DFT results

crystal	space group	case	method	remark	result	experiment
WMoS3Se	P3m1, trigonal	iron incorporated on the molybdenum sublattice (FeMo), sublattice concentration 1/4	rVV10	-	net spin moment of the cell 2.006 μB; largest spin moment on one atom 1.714 μB	-
GaSbSTe2	Imm2, orthorhombic	-	GGA-PBEsol	-	formation energy -0.08 eV per atom	-
HfTe2	-	sheet	CHGNet 0.3.0 (machine-learned potential)	-	mean in-plane Young's modulus of the sheet 9.57 N/m	-
GeSb2Se4	R3m	sheet, 1 layer	HSE06	-	calculated band gap 0.42 eV	-
(100) Mg3Zn2O5 surface	C2/m, monoclinic	t_film = 12.9 Å	r²SCAN	doubtful: the gap is so narrow that the bands may be crossed or inverted	calculated band gap 0.02 eV	-
ScGaO3	C2/m, monoclinic	-	LDA	-	calculated band gap 3.35 eV	-
sodium niobium oxide	Pm-3m, cubic	-	SevenNet-0 (machine-learned potential)	-	volume 12.9 Å³ per atom	volume = 12.24 Å³/atom (diffraction)
zirconium mononitride	P63/mmc, hexagonal	hafnium incorporated on the zirconium sublattice (HfZr), 25% Hf-doped	r²SCAN	-	lattice constant a 3.173 Å; lattice constant c 5.474 Å; mean distance from the doped site to its 6 nearest neighbours 2.266 Å	-
(110) chalcopyrite AGS surface	I-42d, tetragonal	t_film = 10.0 Å	GGA-PBEsol	-	surface energy 0.43 J/m²	-
InGaAlN3	P21, monoclinic	-	GGA-PBEsol	-	electron effective mass 0.18 electron masses	-
Hf2Zr2SiN3	C2/m, monoclinic	-	GGA-PBE	doubtful: the cells may differ in a second way, such as a distortion that only some of them made, so their differences needn't come from the stated change	volume 13.7 Å³ per atom	-
KNi2Se2	I4/mmm	(101) surface, 7.4 Å film	GGA-PBEsol	-	surface energy 0.42 J/m²	-